First-principles data

[r2SCAN] Sc4Co2Sn5 (C2/m, monoclinic), same cell size and shape as Y4Co2Sn5: theoretical band-gap energy = 0.0 eV
[MACE-MPA-0 (machine-learned potential)] antifluorite Li2S (Fm-3m, cubic): aggregate compressional wave velocity V_P = 7.044 km/s, shear sound speed (polycrystalline) = 4.414 km/s, Debye temperature from elastic wave velocities = 578.2 K
[BEEF-vdW] Ta2VSnSe8 (P3m1, trigonal), uniaxial strain ∥ [11-20]: -2%: theoretical band-gap energy = 0.0 eV
[MACE-MPA-0 (machine-learned potential)] MnIr2Al3 (P4/mmm, tetragonal), (110)-plane biaxial strain: -3.6%: mean atomic volume = 13 Å^3/atom
[DD-PBE0] KCdCrBr6 (P312), +1% biaxial strain in the (0001) plane: magnetic moment = 0.3 Bohr magnetons per atom
[PBEsol] PdAu2F5 (C2/m) (remark: doubtful: the average over energy may be far from the value at the Fermi level itself, and can even change the other way): DOS near E_F (about ±0.2 eV) = 0.357 states/eV per atom
[CHGNet 0.3.0 (machine-learned potential)] AgGaTe2 (I-42d, tetragonal), uniaxial strain ∥ [110]: -1% (remark: doubtful: it relaxed to a cell whose proportions differ from the given one's by over 8%): mean atomic volume = 31 Å^3/atom [experiment: unstrained AgGaTe2 (I-42d): volume = 29.51 Å³/atom (diffraction)]
[r2SCAN] Ag2Cu5 (I4/mmm, tetragonal), input symmetry Immm: theoretical band-gap energy = 0.0 eV
[PET-OMat-S (machine-learned potential)] Pd2Si (P63/mmc): mean atomic volume = 14 Å^3/atom [experiment: Pd2Si (P-62m): volume = 13.94 Å³/atom (diffraction)]
[TPSS] Ti2NbVSi4 (Pmmm, orthorhombic) (remark: doubtful: it includes the strain energy of another functional's geometry): formation enthalpy = -0.5 eV/atom
[HSE06] Rb2GeClBr5 (I4mm, tetragonal): ρ = 3.763 g/cm^3, nearest-neighbor distance averaged over all atoms = 2.724 angstrom, unit-cell edge length a = 7.526 angstrom, lattice parameter c = 10.57 angstrom, Rb-site bond length averaged over the 12 nearest neighbours = 3.761 angstrom
[PBEsol+D3(BJ)] CsCdCO3F (P-6m2, hexagonal) (remark: doubtful): harmonic average of the effective mass of holes over crystal directions = 5.091 mₑ
[WC] Li2CdSTe (P3m1, trigonal), (0001)-plane biaxial strain: +1.5%: mean atomic volume = 22 Å^3/atom
[PBEsol] Fe2Ni9As (P4/mmm, tetragonal), external pressure of 7.5 GPa: unit-cell edge length a = 3.470 angstrom, lattice parameter c = 10.40 angstrom, ρ = 9.478 g/cm^3, nearest-neighbor distance averaged over all atoms = 2.436 angstrom, minimum distance from Ni to its nearest neighbors = 2.432 angstrom, maximum first-shell Ni–neighbour separation r_max = 2.483 angstrom
[HSE06] Ni5In2 (Cccm): theoretical band-gap energy = 0.0 eV
[PBEsol] Mg2NiS4 (Imma, orthorhombic): formation enthalpy = -0.8 eV/atom
[r2SCAN] TaNbPd (P4/nmm, tetragonal), biaxially strained by -4.5% in the (001) plane, cell otherwise fixed: DOS near E_F (about ±0.2 eV) = 0.635 states/eV per atom, energy relative to the unstrained structure = 111.1 meV per atom, average in-plane stress (tensile positive) = -25.83 GPa
[PBEsol] Na2CrO4 (R-3), +1% biaxial strain in the (0001) plane: mean atomic volume = 15 Å^3/atom [experiment: unstrained Na2CrO4 (Cmcm): volume = 13.84 Å³/atom (diffraction)]
[HSE06] ordered Hf0.5Zr0.5Sb0.5P0.5 (P-6m2, hexagonal): mean atomic volume = 21 Å^3/atom
[LDA] CrMg6 (Fm-3m, cubic) (remark: not the ground state): DOS near E_F (about ±0.2 eV) = 0.641 states/eV per atom, maximum local spin moment = 3.378 μB
[r2SCAN] ordered ScTe0.5S0.5 (P4/mmm, tetragonal): mean atomic volume = 22 Å^3/atom
[MACE-MPA-0 (machine-learned potential)] VCu7 (Fm-3m, cubic): mean atomic volume = 13 Å^3/atom
[r2SCAN] Cd4SnSe2Te3 (R3m): formation enthalpy = -0.5 eV/atom
[TASK] Na2MnSnSe4 (I-4, tetragonal): maximum local spin moment = 4.465 μB, median photon energy of the optical transitions = 6.506 eV
[vdW-DF3-opt1] TaMoSi2C4 (P3m1), at 6 GPa: DOS near E_F (about ±0.2 eV) = 0.386 states/eV per atom
[LDA] Ag4Cu3Al (I4/mmm, tetragonal): DOS near E_F (about ±0.2 eV) = 0.293 states/eV per atom
[HSE06+D3] C8H4N2S2 (P21/c), at 3 GPa: mean atomic volume = 10 Å^3/atom [experiment: C8H4N2S2 (P21/c) at ambient pressure: volume = 11.69 Å³/atom (153 K, diffraction)]
[r2SCAN] La2BiAs (P4/mmm, tetragonal): unit-cell edge length a = 4.553 angstrom, lattice parameter c = 6.444 angstrom, ρ = 6.981 g/cm^3, nearest-neighbor distance averaged over all atoms = 3.220 angstrom, minimum distance from As to its nearest neighbors = 3.220 angstrom, maximum first-shell As–neighbour separation r_max = 3.222 angstrom
[N12] CoNi3Cu3 (I4mm, tetragonal): DOS near E_F (about ±0.2 eV) = 1.120 states/eV per atom, spin polarization near the Fermi level = -66.59 %, maximum local spin moment = 1.507 μB
[PBEsol] MgZnPbCrO6 (R3, rhombohedral): mean atomic volume = 12 Å^3/atom
[r2SCAN+rVV10] W3Ta7 (C2/m, monoclinic): DOS near E_F (about ±0.2 eV) = 0.923 states/eV per atom
[r2SCAN+rVV10] ordered GeS0.5Se1.5 (Cm, monoclinic): theoretical lowest direct bandgap = 1.543 eV